Computed values

Formula	Symmetry	System	Method	Remark	Result	lab value
InBPSb	R3m	at 1.5 GPa	r²SCAN	-	wavenumber of the lowest-lying optical phonon at the Brillouin zone centre (negative if imaginary) 67.08 cm⁻¹	-
CuRuRhNiAl4	Pmm2	-	SCAN	-	DOS near EF (about ±0.2 eV) 0.423 states/eV per atom	-
KFe2BiAs	I4mm	+2.25% biaxial strain in the (100) plane, other dimensions held	GGA-PBEsol	-	average nearest-neighbor distance ⟨dNN⟩ 2.621 Å; shortest center-to-vertex distance in the Fe coordination polyhedron 2.373 Å; longest Fe–X distance (X = first-shell neighbor) 2.689 Å	-
PbGeSi4N8	I-4, tetragonal	-	GFN1-xTB (tight binding)	-	K0 161 GPa	-
YSc2InN4	R-3m, rhombohedral	-	r²SCAN	-	G_VRH 123.4 GPa; VRH Young's modulus 305.1 GPa; C11 377.4 GPa; C12 109.0 GPa; C13 94.30 GPa	-
Mo2CoNi2	I4mm, tetragonal	-	MACE-MPA-0 (machine-learned potential)	-	formation energy per atom 0.1 eV per atom	-
Ni2PAs	P-6m2, hexagonal	ε_biax = +2% in the (0001) plane	LDA	-	average volume per atom 13 Å^3/atom	-
GeSiN2O	P21, monoclinic	[010] axis strained uniaxially by -1%	PET-OMAD-S (machine-learned potential)	-	ΔE vs. the undeformed cell 0.951 meV atom⁻¹; σ (uniaxial, tension positive) -2.434 GPa	-
simple cubic silicon	-	-	r2SCAN+D4	-	average volume per atom 16 Å^3/atom	Si (Fd-3m): volume = 20.02 Å³/atom (diffraction)
Fe4PtNi3	I4/mmm, tetragonal	-	GGA-PBEsol	-	density ρ 10.71 g/cm^3; average nearest-neighbor distance ⟨dNN⟩ 2.524 Å; unit-cell edge length a 5.049 Å; c 7.234 Å; mean distance between the platinum site and the 12 closest atoms 2.536 Å	-
Pb2SSe	R-3m	-	AM05	-	average volume per atom 27 Å^3/atom	-
Al2PAs	R3m, rhombohedral	ε_biax = -1% in the (0001) plane	GGA-PBEsol	without LO-TO splitting	top zone-centre optical mode 421 cm⁻¹	-
antifluorite Na2Se	Fm-3m	+2% uniaxial strain along [001]	MACE-MPA-0 (machine-learned potential)	-	ΔE vs. the undeformed cell 1.314 meV atom⁻¹; σ (uniaxial, tension positive) 0.787 GPa	-
In3GaSbP3	R3m, rhombohedral	ε_biax = -0.5% in the (0001) plane	HSE	-	calculated energy band gap 0.9 eV	-
CoCdSb2S2	Pm	-	LDA	-	K0 90 GPa	-
CaPbO3 (calcium metaplumbate)	I4/mcm, tetragonal	-	r²SCAN	-	me* 0.20 m_e	-